Computed values

Formula & Space group & System & Method & Remark & Result & experiment \\
\hline
Ge$_{2}$O$_{6}$Zr (11$\bar{2}$0) & P$\bar{3}$1m & - & r²SCAN & - & E$_{surf}$ 1.41 J m-2 & - \\
CaMnO$_{6}$Si$_{2}$ & C2/c & neutral O monovacancy ($\mathrm{V_{O}}$) & r²SCAN+U & - & vacancy-induced Δμ$_{tot}$ 0.00 μB & - \\
BaBi$_{2}$OSr$_{3}$ & I4mm & - & HSE & - & volume 33.2 A^3/atom & - \\
InS$_{3}$Y & Pnma & - & r²SCAN & - & formation energy from the elements -1.54 eV per atom & - \\
ZrTi4N6 & Cmcm & temperature: 1600 & PET-MAD, by classical dynamics & - & mean CLTE, 300 K to 1600 K (MD, universal potential) 10.7 ×10⁻⁶ K⁻¹ & - \\
Br$_{6}$Li$_{2}$Re (0001) & P$\bar{3}$1m & - & r²SCAN+rVV10 & - & ionization potential 6.77 eV & - \\
Sr2Al2O5 & Ima2 & - & HSE & - & volume 12.4 A^3/atom & - \\
B1 BiLa (1 1 0) & - & slab: large & r²SCAN & - & r²SCAN ΔE$_{ads}$(H) 0.38 eV & - \\
Hf$_{23}$N$_{12}$Pt & Pmm2 & - & r²SCAN & - & calculated band gap 0.00 eV & - \\
GaGeS (0001) & P$\bar{3}$m1 & - & r²SCAN+rVV10 & - & ionization potential 4.83 eV & - \\
CoLuSn (1 0 1) & Pnma & - & r²SCAN & - & ΔE$_{ads}$ of undissociated NH$_{3}$ at the r²SCAN level -1.20 eV & - \\
EuIn$_{2}$ (10$\bar{1}$2) & P6$_{3}$/mmc & - & r²SCAN & - & ΔE$_{ads}$ of undissociated N$_{2}$ at the r²SCAN level -0.31 eV & - \\
Ag$_{2}$MgO$_{4}$ & I4$_{1}$/amd & - & r²SCAN+U+rVV10 & - & ρ 5.49 g/cc; energy relative to competing phases 139 meV per atom & - \\
Hf$_{2}$Mg$_{7}$Ni$_{2}$ & Cmmm & - & r²SCAN & - & compression modulus 58 GPa & - \\
TaWB2 & Amm2 & (111) surface & the study of adsorption in HSE06 (starting from r²SCAN's structures) & - & HSE06-calculated oxygen adsorption energy ΔE_O -0.953 eV & - \\
AlMg$_{3}$Pt$_{4}$ & P4/mmm & - & r²SCAN & - & mean energy for a set of vacant lattice sites 0.98 eV & - \\
Cu2InGaTe4 & I-4 & - & HSE & - & calculated band gap 1.21 eV & Cu2InGaTe4 (alloy, I-42d): band gap 1.27 eV (film, optical absorption) \\
ordered Ge$_{0.75}$Si$_{0.25}$O$_{2}$ & P3$_{2}$21 & - & r²SCAN & - & shear modulus of elasticity 31 GPa; Young's modulus of elasticity 75 GPa & - \\
TlSmW2O8 & C2/c & - & HSE & - & ρ 8.52 g/cc; energy relative to competing phases -23 meV per atom & - \\
GaMg$_{2}$Rh$_{3}$ & Cmmm & - & r²SCAN & - & ρ 8.32 g/cc; energy relative to competing phases 6 meV per atom; cohesive energy of the solid 4.41 eV per atom; density of states at the Fermi level 0.34 per eV per atom & - \\
Ca$_{2}$Pd$_{2}$Sb & Fdd2 & - & r²SCAN & - & ρ 5.97 g/cc; energy relative to competing phases 71 meV per atom; cohesive energy of the solid 3.86 eV per atom; density of states at the Fermi level 0.58 per eV per atom & - \\
Cu2HgSnTe4 & I-42m & neutral Cu vacancy, Cu-rich & r²SCAN & - & ΔE$_{f}$ 0.35 eV & - \\
CaNiSn$_{3}$ & Cmmm & - & r²SCAN & - & volume 24.0 A^3/atom & - \\
Co$_{3}$Fe$_{8}$O$_{16}$Zn & P$\bar{4}$m2 & - & r²SCAN & the magnetic order is undecided & maximum local magnetic moment 3.89 μB; μ$_{0M}$ 1.20 T; absolute value of the spin polarization at E$_{F}$ 17 %; energy advantage of parallel spin alignment over the best alternative arrangement -118 meV per magnetic atom & - \\
Pd2InSe3 & P-3m1 & - & r²SCAN+rVV10 & - & volume 20.7 A^3/atom & - \\
AlMoO$_{7}$V (1 0 0) & Pnma & - & HSE06, as a correction to r²SCAN & - & depth of the HSE06 conduction band minimum below the vacuum level 5.90 eV; HSE06 ionization potential 9.76 eV & - \\
Ge$_{2}$Zr$_{3}$ & P4/mbm & - & r²SCAN+rVV10 & - & volume 19.3 A^3/atom & - \\
Au$_{3}$Pd$_{2}$ & Cmcm & - & r²SCAN & - & formation energy from the elements -0.10 eV per atom & - \\
Ag2CdSiTeSe3 & Cm & interstitial Pd & the study of a defect (r²SCAN+rVV10, against HSE06's band edges) & - & defect formation energy at mid-gap under the most favorable growth conditions 1.09 eV; formation energy of the interstitial with the Fermi level at midgap, referenced to the pure element 0.39 eV & - \\
GeHgNa (0 1 0) & P2$_{1}$/c & - & DFT-LDA & - & workfunction 3.80 eV & - \\
AuTcZr$_{2}$ & P4/mmm & - & r²SCAN & - & volume 18.8 A^3/atom & - \\
O$_{4}$SiSr$_{2}$ & Pnma & - & r²SCAN & - & formation energy from the elements -3.25 eV per atom & formation enthalpy -2305 kJ/mol (orthorhombic, 298 K) \\